First-principles data

formula & space group & system & method & remark & result & experiment \\
\hline
HgZnS$_2$ & P3m1 & biaxially strained by +0.5% in the (10$\bar{1}$0) plane & GGA-PBEsol & without LO-TO splitting & ω$_{max}$(Γ) 322 cm⁻¹ & - \\
NaLiS$_2$ & P6$_3$/mmc & uniaxial strain ε = +0.8% along [1$\bar{1}$00] & GGA-PBE & - & electron band mass 0.39 m_e & - \\
MgAg$_2$In & Fm$\bar{3}$m & uniaxial strain ε = -3% along [111] & PBE+D3 & doubtful & E$_{strain}$ 6.825 meV per atom & - \\
SnMoSe$_2$Te$_2$ & - & sheet & GGA-PBE & - & E$_{vac}$ − E$_F$ 5.05 eV & - \\
Ag$_2$InSn & Cmmm & biaxially strained by -2% in the (010) plane & GGA-PBE & - & average in-plane stress (tensile positive) -2.216 GPa & - \\
YAlO$_3$ (yttrium orthoaluminate) & R$\bar{3}$c & uniaxial strain ε = -3.6% along [0001] & GGA-PBEsol & - & E$_{strain}$ 14.89 meV per atom; uniaxial tensile stress (negative in compression) -13.19 GPa & - \\
Ta & Fm-3m & - & GGA-PBE & - & cell volume per atom 18.8 Å^3/atom & Ta (P-421m): volume 18.44 Å³/atom (295 K, diffraction) \\
rock-salt ScAs & Fm-3m & - & r²SCAN & - & density of states at the Fermi level 0.108 states/eV per atom; Hill-averaged shear modulus G$_H$ 61.75 GPa; Hill Young's modulus E$_H$ 151.4 GPa; elastic stiffness coefficient c$_{11}$ 205.3 GPa; elastic stiffness coefficient c$_{12}$ 35.50 GPa; elastic stiffness coefficient c$_{44}$ 49.78 GPa & - \\
La$_2$LuAlO$_6$ & R3 & - & PBE+rVV10L & - & cell volume per atom 14.0 Å^3/atom & - \\
Y$_2$O$_2$Se (yttrium oxyselenide) & P$\bar{3}$m1 & uniaxial strain ε = +2% along [0001] & GGA-PBE & - & lattice parameter a 3.825 Å; lattice constant c 6.972 Å; mass per unit volume 5.428 g/cc; mean NN distance 2.427 Å; smallest first-neighbour distance of oxygen 2.284 Å; longest O bond length in the first coordination shell 2.323 Å & - \\
K$_3$TaNb$_2$O$_9$ & Cm & biaxially strained by +2% in the (100) plane & GGA-PBE & - & hole eff. mass (directional harmonic avg.) 1.695 m_e & - \\
GaPSe$_3$ & R$\bar{3}$ & - & DFT-LDA & - & DOS within ~0.2 eV of E$_F$ 0.432 states/eV per atom; Hill-averaged shear modulus G$_H$ 11.78 GPa; Hill Young's modulus E$_H$ 31.03 GPa; elastic stiffness coefficient c$_{11}$ 61.37 GPa; elastic stiffness coefficient c$_{12}$ 31.68 GPa; elastic stiffness coefficient c$_{13}$ 14.23 GPa & - \\
InS (indium monosulfide) & Fm$\bar{3}$m & - & r²SCAN & without LO-TO splitting & ω$_{max}$(Γ) 124 cm⁻¹ & InS (Pnnm): highest zone-centre phonon 317.6 cm⁻¹ (single crystal, 300 K, Raman scattering) \\
GaAlO$_3$ & R32 & biaxially strained by -3.6% in the (11$\bar{2}$0) plane & HSE06@PBE & - & computed lowest direct bandgap 6.195 eV & GaAlO3 (alloy, R-3c): band gap 6.45 eV (film, XPS energy-loss onset) \\
MgCl$_2$ (magnesium dichloride) & P4$_2$/mnm & - & GGA-PBE & - & mass per unit volume 2.348 g/cc; mean NN distance 2.499 Å; lattice parameter a 6.009 Å; lattice constant c 3.730 Å; ⟨d$_{NN}$⟩ (Mg site, 6-fold coordination) 2.528 Å & MgCl2 (hexagonal, R-3m): density 2.325 g/cm³ (observed) \\
LiGaO$_2$ (lithium gallium oxide) & Imma & - & GGA-PBEsol & - & mass per unit volume 5.288 g/cc; mean NN distance 1.991 Å; lattice parameter a 5.698 Å; unit cell dimension b 8.409 Å; lattice constant c 5.697 Å & LiGaO2 (phase not stated): density 4187 kg/m³, or 4.187 g/cm³ (single crystal, orthorhombic 2mm) \\